Calculated properties

Q: What does PET-OMat-S (machine-learned potential) give for In (Fm-3m)?
A: The volume is 28 Å³ per atom.
Measurements on In (I4/mmm) find a volume of 26.14 Å³/atom (diffraction).

Q: What does PET-MAD-S 1.6 (machine-learned potential) give for Mo2Nb3N5 (R-3m) (remark: without LO-TO splitting)?
A: The top optical phonon is 539 cm⁻¹.

Task: estimate the DFT-PBE result for Ti2TaNbO8 (C2/m).
Answer: volume 11 Å³ per atom

Task: estimate the SevenNet-l3i5 (machine-learned potential) result for matlockite-type BaFCl (P4/nmm).
Answer: volume 24 Å³ per atom
Experiment gives it a volume of 23.25 Å³/atom (diffraction).